First-principles data

* GeSnS2Se2, freestanding sheet, uniaxial ε = -2.4% along the shortest lattice translation: LDA IP 5.94 eV
* GeSb2SeTe3, freestanding sheet, uniaxially strained by +1% along a shortest lattice vector, transverse dimensions unchanged: HSE06 (remark: doubtful: the step to a band edge, which was taken from another method's bands, may not hold here) IP 5.28 eV
* tetragonal lead titanate (space group P4mm), under uniaxial strain of +1.5% in the [110] direction: GW (G0W0 from PBE) calculated bandgap 3.77 eV
* cubic CsPbBr3 (space group Pm-3m), at 0.5 GPa: LDA electron band mass 0.20 m0
* monoclinic cobalt monogermanide, +3% shear deformation between [010] and [100]: MACE-MPA-0 (machine-learned potential) energy relative to the unstrained structure 3.422 meV atom⁻¹, shearing stress 2.755 GPa
* Pd6Ge2Si (space group P-6), +1.5% isotropic strain within the (0001) plane: r²SCAN cell length a 6.703 Å, length of lattice vector c 3.443 Å, density 10.06 g cm⁻³, average nearest-neighbor distance 2.489 Å, shortest Pd nearest-neighbour distance 2.436 Å, distance from Pd to its farthest first-shell neighbor 2.983 Å
* Fe4Co3Ni (space group P4/mmm): GGA-PBE atomic volume 11.5 Å3/atom
* CuAl3 (space group P63/mmc), on the lattice of IrAl3: GGA-PBE near-Fermi-level density of states (DOS, window half-width ≈ 0.2 eV) 0.427 states/eV per atom
* CsCl-type ScRu, under uniaxial strain of +1.5% in the [110] direction: SevenNet-l3i5 (machine-learned potential) atomic volume 16.7 Å3/atom [measured: unstrained ScRu (Pm-3m): volume = 16.43 Å³/atom (diffraction)]
* B1 titanium carbide, under uniaxial strain of -1% in the [001] direction: GFN1-xTB (tight binding) min. optical phonon freq. at Γ (imag. as negative) 371.8 cm-1
* PbCdSeTe (space group R3m), -1.5% equibiaxial strain in (0001), other strain components zero: RPBE energy relative to the unstrained structure 4.262 meV atom⁻¹, mean biaxial stress (tension positive) -1.514 GPa
* cubic barium stannate (space group Pm-3m): PBE0@PBE calculated bandgap 3.34 eV [measured: band gap = 2.99 eV (cubic perovskite, single crystal, 298 K, indirect, melt-grown, undoped, optical absorption)]
* LaCo3Pb2 (space group P6/mmm), at 3 GPa: GGA-PBEsol (remark: doubtful) near-Fermi-level density of states (DOS, window half-width ≈ 0.2 eV) 0.627 states/eV per atom
* TaMnPb2Si2 (space group C2/m): GGA-PBEsol formation energy per atom 0.31 eV/atom
* Ta2NbSbO10 (space group Pm), -1% uniaxial strain along [100]: GGA-PBE cell length a 3.854 Å, lattice parameter b 3.880 Å, length of lattice vector c 13.15 Å, density 6.219 g cm⁻³, average nearest-neighbor distance 1.925 Å, shortest Ta nearest-neighbour distance 1.869 Å
* TaZrCu (space group I4mm): GGA-PBE (remark: doubtful) average Fermi velocity 3.040 10⁵ m/s
* InAlN2 (space group P3m1): PET-MAD-S 1.6 (machine-learned potential) atomic volume 12.9 Å3/atom
* VCd2Ge (space group P4/mmm): GGA-PBEsol near-Fermi-level density of states (DOS, window half-width ≈ 0.2 eV) 0.945 states/eV per atom, average Fermi velocity 3.170 10⁵ m/s, spin polarization P close to the Fermi level 57.02 %, maximum spin magnetic moment on a single atom 1.706 Bohr magnetons
* W2NbCrN4 (space group P3m1), -2% isotropic strain within the (0001) plane: GGA-PBEsol atomic volume 9.4 Å3/atom
* TiNbGeSi3 (space group C2), under uniaxial strain of -0.5% in the [100] direction: GGA-PBEsol cell length a 4.800 Å, lattice parameter b 8.337 Å, length of lattice vector c 4.943 Å, density 5.710 g cm⁻³, average nearest-neighbor distance 2.555 Å, shortest Si nearest-neighbour distance 2.538 Å
* Ag2FeO2F (space group C2/m): PBE+U formation energy per atom -1.14 eV/atom
* GeInGaS4 (space group I-4m2): GGA-PBE density 4.410 g cm⁻³, average nearest-neighbor distance 2.487 Å, cell length a 5.365 Å, length of lattice vector c 10.08 Å, mean distance d_avg of the 6 nearest atoms from the In site 2.632 Å
* In2Al3P5 (space group Imm2): GGA-PBEsol (remark: doubtful) static dielectric constant κ 11.8
* Mo3Fe3AlGe (space group Pm): GGA-PBEsol magnetization M 0.75 μB/atom